How well do first-principles methods describe C7H8ClNO3S (Cc)?

Volume: calculated: r²SCAN+rVV10 9.97 Å³/atom | lab: 10.41 Å³/atom (173 K, diffraction)